DFT results

Compound  Symmetry  Case  Theory  Remark  Result  experiment
Sn2MgIn  Fm-3m  -  PBE  without LO-TO splitting  highest zone-center phonon 135 cm⁻¹  -
Rb2KFeF6  Fm-3m  -  r2SCAN  -  largest spin moment on one atom 4.266 μB  -
Sr₂Ca₂As₂O  Cmm2  +2% biaxial strain in the (100) plane, other dimensions held  r2SCAN  -  hole mass (harmonic mean over directions) 0.410 m_e; energy relative to the unstrained cell 7.633 meV/atom; mean in-plane stress, positive in tension 2.405 GPa  -
ZrSiO₄ (zirconium(IV) silicate)  P-4m2  -  MACE-MPA-0 (machine-learned potential)  -  volume 11 Å³ per atom  ZrSiO4 (I41/amd): volume = 10.95 Å³/atom (diffraction)
zinc blende ZnSe  F-43m  +1.5% biaxial strain in the (001) plane  PBEsol  -  energy relative to the unstrained cell 1.975 meV/atom; mean in-plane stress, positive in tension 1.077 GPa  -
stishovite (silicon(IV) oxide)  -  +1.2% shear strain between [100] and [001]  GW (G0W0 from PBE)  -  calculated band gap 8.5 eV  unstrained SiO2 (P42/mnm): optical gap = 8.75 eV (single crystal, 290 K, optical absorption threshold)
SnSi₆C₄Ge₃  R3m  -  PBE  -  volume 15 Å³ per atom  -
Li₂MgZrO₄  I-4m2  -0.8% uniaxial strain along [001]  r2SCAN  -  volume 10 Å³ per atom  -
Li₂LaSn  Fm-3m  -  PBE  -  bulk modulus 44 GPa  -
hexagonal boron nitride  -  +1.5% biaxial strain in the (0001) plane, other dimensions held  r²SCAN+rVV10  -  energy relative to the unstrained cell 13.22 meV/atom; mean in-plane stress, positive in tension 15.81 GPa  -
Si₉Ge₃N₁₆  P1  -1% biaxial strain in the (100) plane  PBE  -  lattice constant a 5.774 Å; lattice constant b 7.844 Å; lattice constant c 7.864 Å; density 3.736 g/cm³; mean distance to the nearest neighbour 1.745 Å; shortest distance from N to its first shell of neighbours 1.717 Å  -
Mg7ZnO8  Cmmm  -2.25% uniaxial strain along [100], other dimensions held  PBE  -  calculated band gap 4.0 eV  -
Ir₃NiSi₄  R3  -  PBEsol  -  density of states within about 0.2 eV of the Fermi level 0.285 states/eV per atom  -
Ga₂Al₃P₂As₃  R3m  on the lattice of In2Al3P2As3  PBE  -  calculated band gap 0.5 eV  -
LaCuOS (lanthanum copper oxysulfide)  P4/nmm  -  PBE  -  calculated band gap 1.7 eV  band gap = 3.1 eV (ZrCuSiAs type, direct)
BiSb₃Se₂Te₄  Cm  -1.6% biaxial strain in the (001) plane  MACE-MPA-0 (machine-learned potential)  -  energy relative to the unstrained cell 1.794 meV/atom; mean in-plane stress, positive in tension -0.546 GPa  -
Ni₂Si (dinickel silicide)  I4/mmm  -  PBEsol  -  volume 12 Å³ per atom  Ni2Si (P63/mmc): volume = 10.51 Å³/atom (diffraction)
Ag₂BrI  C2/m  +3.6% shear strain between [010] and [100]  PBE  -  mean distance to the nearest neighbour 2.880 Å; shortest distance from I to its first shell of neighbours 2.909 Å; longest distance from I to its first shell of neighbours 3.179 Å  -
NiMo  P4/mmm  -  PBE  -  density 9.719 g/cm³; mean distance to the nearest neighbour 2.635 Å; lattice constant a 2.635 Å; lattice constant c 3.805 Å; mean distance from the Mo site to its 12 nearest neighbours 2.654 Å  -
Sn₂Ge₃Te₅  C2/m  -  MACE-MPA-0 (machine-learned potential)  -  lowest optical phonon at the zone centre (negative if imaginary) -53.58 cm⁻¹  -
Pb5Se2Te3  R-3m  -  PET-OMat-S (machine-learned potential)  -  volume 33 Å³ per atom  -
ScAlN₂  C2/m  -  HSEsol  -  calculated band gap 1.8 eV  -
SbIn₂Bi₃  P-6m2  -1.5% biaxial strain in the (10-10) plane  PBE  -  calculated band gap 0.0 eV  -
In2GaAl3N6  Cm  -  PBEsol  -  formation energy -0.8 eV per atom  -
In3As2Sb  Cm  -  PET-OMAD-S (machine-learned potential)  -  volume 30 Å³ per atom  -
AuBiTe₂  P3m1  -  LDA  -  formation energy 0.1 eV per atom  -
ZrMoCN  P-3m1  +1.5% biaxial strain in the (0001) plane  PET-MAD-S 1.6 (machine-learned potential)  -  energy relative to the unstrained cell 6.513 meV/atom; mean in-plane stress, positive in tension 6.060 GPa  -
beta-stannous sulfide  -  -1.2% uniaxial strain along [001]  mBJ  -  hole mass (harmonic mean over directions) 0.145 m_e  unstrained SnS (orthorhombic, Pnma): hole mass = 0.95 m_e (density-of-states)
ScSn2NbO6  Amm2  -  PBE  -  hole mass (harmonic mean over directions) 0.608 m_e; shear modulus (Hill average) 27.92 GPa; Young's modulus (Hill average) 75.13 GPa  -
CsKSe  F-43m  -  PBEsol  -  volume 43 Å³ per atom  -
β-carborundum  -  -2% biaxial strain in the (111) plane  GW (G0W0 from PBE)  -  calculated band gap 2.0 eV  unstrained SiC (3C, F-43m): band gap = 2.4 eV (300 K)
NbRuCoNi  Pmmm  -  PBEsol  -  volume 13 Å³ per atom  -